rock-salt SrS (Fm-3m), at 8 GPa
functional: DFT-LDA
V/N: 23.3 Å3/atom
measured: SrS (Fm-3m) at ambient pressure: volume 27.27 Å³/atom (diffraction)

SrAs2O6 (P-31m, no. 162)
functional: DFT (PBEsol)
density: 4.894 g/cm^3
⟨dNN⟩: 1.927 Å
length of lattice vector a: 4.902 Å
lattice parameter c: 5.437 Å
average nearest-neighbor distance at the 6-coordinate Sr site: 2.510 Å
measured: a = 4.85, c = 5.41 Å (PbSb2O6 type)

GaSc2N3 (I4/mmm, no. 139)
functional: DFT (PBEsol)
incompressibility: 210 GPa

layered LiCoO2 (R-3m), at 5 GPa
functional: DFT-LDA
remark: doubtful
hole conductivity effective mass (directional harmonic mean): 3.601 m₀

ordered HgTe0.5S0.5 (P-4m2, no. 115)
functional: DFT (PBEsol)
polycrystalline shear wave velocity: 1.227 km/s
Debye characteristic temperature from elastic data: 133.1 K

ordered ZnSe0.25S0.75 (P-43m, no. 215)
functional: PET-OMAD-S (machine-learned potential)
incompressibility: 72 GPa

Ti3W (P4/mmm, no. 123)
functional: DFT (PBEsol)
basal-plane ρλ: 4.384 10⁻¹⁶ Ω m²
c-axis resistivity scaling figure of merit (ρ0λ): 9.180 10⁻¹⁶ Ω m²

TaZrC2 (P4/mmm, no. 123), 1 + 1 superlattice
functional: AM05
remark: doubtful
density of electronic states g(E) within roughly 0.4 eV on either side of the Fermi level: 0.278 states/eV per atom

Ru3Al2Ti (P4/mmm, no. 123)
functional: r2SCAN+SOC
E_f: -0.79 eV atom⁻¹

BN (F-43m, no. 216), -3% biaxial strain in the (001) plane
functional: DFT (PBEsol)
V/N: 5.6 Å3/atom
measured: unstrained BN (F-43m): volume 5.91 Å³/atom (diffraction)

wurtzite BP (P6_3mc, no. 186), +2.4% biaxial strain in the (11-20) plane
functional: PBEsol on HSE06 bands with spin–orbit coupling
remark: doubtful
μn (directional avg., T = 300 K): 2371 cm² V⁻¹ s⁻¹
average in-plane electron mobility at 300 K (strain plane): 2583 cm² V⁻¹ s⁻¹
μn (300 K, normal to strain plane): 1945 cm² V⁻¹ s⁻¹
directionally averaged hole mobility at 300 K: 3335 cm² V⁻¹ s⁻¹
mean in-plane hole mobility at 300 K (plane of strain): 2068 cm² V⁻¹ s⁻¹
measured: BP (F-43m): hole mobility 500 cm²/(V s) (1e+18 carriers per cm³, 295 K); unstrained BP (zincblende, F-43m): electron mobility 40 cm²/(V s) (300 K, approximate)

β-cristobalite SiO2 (I-42d, no. 122)
functional: Tersoff (force field)
V/N: 15.9 Å3/atom
measured: SiO2 (P3221): volume 12.57 Å³/atom (diffraction)

Föppl-structure LiO, at 3 GPa
functional: r2SCAN+rVV10
V/N: 7.6 Å3/atom
measured: LiO (P63/mmc) at ambient pressure: volume 8.47 Å³/atom (diffraction)

NbZr2HfN4 (P-6m2, no. 187)
functional: DFT (PBEsol)
density of electronic states g(E) within roughly 0.2 eV on either side of the Fermi level: 0.359 states/eV per atom
Voigt–Reuss–Hill shear modulus: 161.9 GPa
Young's modulus (Voigt–Reuss–Hill average): 408.2 GPa
elastic modulus C11: 523.4 GPa
elastic modulus C12: 158.8 GPa
elastic modulus C13: 161.0 GPa

Ga2BP3 (P3m1, no. 156)
functional: DFT (PBEsol)
hole conductivity effective mass (directional harmonic mean): 0.240 m₀
Voigt–Reuss–Hill shear modulus: 65.28 GPa
Young's modulus (Voigt–Reuss–Hill average): 160.9 GPa
elastic modulus C11: 183.1 GPa
elastic modulus C12: 54.28 GPa

fluorite-type NiSi2, at 20 GPa
functional: DFT (PBEsol)
density of electronic states g(E) within roughly 0.2 eV on either side of the Fermi level: 0.283 states/eV per atom
mean magnitude of the group velocity on the Fermi surface: 5.910 10⁵ m/s
orientationally averaged unscreened plasma frequency: 5.309 eV
mean ρ0 × λ over crystal directions: 13.39 10⁻¹⁶ Ω m²
measured: NiSi2 (Fm-3m) at ambient pressure: plasma energy 4.6 eV (Drude fit to optical constants)